## beta-nickel hydride(001) surface, 7.3 Å slab
DFT (LDA) results
calculated energy gap: 0.00 eV

## zinc-blende Si0.5Ge0.5(110) surface, H-passivated thin film, t = 6.0 Å
PBE0@PBE results
electron affinity: 2.56 eV

## α-quartz beryllium fluoride(0001) surface, 8.7 Å slab
DFT-PBE results
calculated energy gap: 6.90 eV

## C3Nb2Ta(001) surface (Immm), 14.3 Å slab
DFT-PBE results
work function: 3.83 eV

## Cs6CuAgO2 (P-6m2)
rSCAN results
remark: doubtful: it includes the strain energy of another functional's geometry
mixing enthalpy with respect to P63/mmc Cs3AgO and P63/mmc Cs3CuO: 0.083 meV per atom

## InAl5N6 (Cm)
DFT-PBEsol results
bulk modulus: 188 GPa

## Hf2ZnHgO6 (R3)
DFT-PBEsol results
volume: 12.4 A^3/atom

## AuPb8Pd (C222)
EAM (force field) results
highest Γ-point phonon frequency of the simulation cell: 117.3 1/cm

## AlAs3Ga2(11-20) surface (P3m1), 6.0 Å slab
WC results
calculated energy gap: 0.32 eV

## In3O6Sc (Pc)
DFT-r2SCAN results
volume: 12.2 A^3/atom

## BiSbSnTe4 (R3m), nanosheet, 1L nanosheet
DFT-HSE06 results
remark: doubtful
ionization potential (IP): 5.13 eV

## Sc2CuS3Se (P-6m2), Br substituting for Se, 1 in 4
DFT (LDA) results
remark: doubtful: it includes the strain energy of another functional's geometry
energy of substitution: 0.08 eV

## CdSSeZn(11-20) surface (P3m1), 6.1 Å slab
DFT-PBE results
ionization potential (IP): 5.93 eV

## alpha-quartz germania
PBE+D3(BJ) results
remark: doubtful: it includes the strain energy of another functional's geometry
heat of formation: -1.58 eV atom⁻¹
measured: formation enthalpy -1.904 eV/atom (hexagonal, 298 K)

## M'-YTaO4 (P2/c), neutral Y vacancy, 24-atom cell
DFT-r2SCAN results
net spin magnetization integrated over the cell: 3 μB
highest spin moment of any atom: 0.469 μB

## ordered InAs0.75P0.25 (P-43m), neutral P vacancy (V_P), 32-atom simulation cell, with respect to the elemental phases
WC results
remark: doubtful: it includes the strain energy of another functional's geometry
E_f: 2.50 eV

## B27-titanium monoboride(001) surface, 9.1 Å slab
DFT-PBE results
work function: 3.66 eV

## SiS2-type beryllium chloride, Se at the Cl position (Se_Cl), dopant: Se, 12.5%
r²SCAN+D3(BJ) results
net spin magnetization integrated over the cell: 1 μB
highest spin moment of any atom: 0.535 μB

## rutile hafnia(001) surface, 6.4 Å slab
DFT (LDA) results
remark: doubtful: it includes the strain energy of another functional's geometry
γ_surf: 2.04 J/m^2

## alpha-Sn (Fd-3m), (311) surface, 12.0 Å film, hydrogen-capped
DFT-PBE results
calculated smallest direct gap: 0.303 eV
measured: bulk Sn (Fd-3m): band gap 0 eV (at an unstated temperature)

## Sc3InAlN5 (Cm)
DFT-PBE results
calculated max. energy gap near EF: 0.928 eV
calculated energy of the lowest unoccupied state relative to the highest occupied state: 0.928 eV

## Co5FeMnNi (P4/mmm)
DFT-PBEsol results
density of states within about 0.4 eV of the Fermi energy: 1.388 states/eV per atom
spin polarisation of the electronic states near the Fermi level: -2.44 %
highest spin moment of any atom: 2.585 μB

## NNbTa(100) surface (P4/nmm), 7.8 Å slab
DFT (LDA) results
work function: 3.43 eV

## Pb2Se3Sn(100) surface (Immm), 8.5 Å slab
RPBE results
electron affinity: 3.21 eV

## NiAgAl3 (P3m1)
DFT-PBEsol results
volume: 15.3 A^3/atom

## N2ScY (P3m1), Hf at the Y position (Hf_Y) (site 1 of 3), sublattice concentration 1/9
SevenNet-l3i5 (machine-learned potential) results
energy of substitution: -1.00 eV

## CaCd2Sb2 (P-3m1), neutral H at an interstitial site (H_i), calculated in a cell of 30 atoms
PBE+D3(BJ) results
calculated energy of the lowest unoccupied state relative to the highest occupied state: 0.000 eV

## Bi2S3Sb2SeTe2, nanosheet
HSE06@PBE results
remark: doubtful
electron affinity: 4.58 eV

## GeN4Si2 (P2_1/m), neutral N vacancy (V_N) (site 4 of 4), 28-atom simulation cell, with respect to the elemental phases
SevenNet-l3i5 (machine-learned potential) results
E_f: 2.70 eV

## CsRbCl2 (P4/mmm)
DFT-PBEsol results
lowest optical phonon frequency at Γ (imaginary shown as negative): 33.72 1/cm
⟨ε∞⟩: 2.454
directionally averaged long-wavelength refractive index: 1.567
birefringence n∥ − n⊥ relative to the optic axis: 0.000

## O8ScTa2V (Imm2)
DFT-PBEsol results
net magnetic moment μ: 0.17 Bohr magnetons per atom

## HfN8Sn3Zr2 (C2/m)
PET-OMat-S (machine-learned potential) results
heat of formation: -0.70 eV atom⁻¹